First-principles data

According to r2SCAN, Ta2CoAl3 (R-3m) has a V/N of 15 Å³ per atom.
In experiments on CdSiP2 (chalcopyrite, I-42d), the band gap is 2.15 eV. According to r2SCAN, CdSiP2 (Pna2_1) has a theoretical Eg of 1.9 eV.